Q: What does HSE06 with spin-orbit coupling give for InBiO₄ in Cmmm?
A: The calculated band gap is 0.78 eV.

Task: estimate the HSE result for VMnO₄ in Imma.
Answer: calculated band gap 2.55 eV

Task: estimate the HSE06+D3 result for ZnCu₂GeSe₂S₂ in Pmn2₁.
Answer: calculated band gap 1.67 eV
Experiment gives ZnCu2GeSe2S2 (alloy, I-4) a band gap of 1.69 eV (film, external quantum efficiency edge).

Q: What does HSE give for Bi₂SeS₂ in Pnma?
A: The calculated band gap is 1.46 eV.

Task: estimate the HSE result for Y₂S₃O₁₂ in R-3c.
Answer: calculated band gap 7.78 eV

Task: estimate the HSE result for CaZrB₂O₆ in R-3.
Answer: calculated band gap 6.34 eV

Q: What does HSE give for NaCl in P63/mmc?
A: The calculated band gap is 6.13 eV.
Experimentally, NaCl (Fm-3m) has a band gap of 8.5 eV.

Task: estimate the HSE result for MgGa2H8 in P-3m1.
Answer: calculated band gap 4.87 eV

Q: What does r²SCAN give for TiO₂-B?
A: The calculated band gap is 3.20 eV.
Experiment gives it a band gap of 3.15 eV (bronze, TiO2(B)).

Q: What does an optimally tuned hybrid with spin-orbit coupling give for Mg₃Te₂Se in Cc?
A: The calculated band gap is 3.87 eV.

Q: What does G0W0 with spin-orbit coupling give for ZrHf₂N₄ in Cmcm?
A: The calculated band gap is 0.69 eV.

Task: estimate the r²SCAN+rVV10 result for CdCu₂SiTeS₃ in Cm.
Answer: calculated band gap 1.04 eV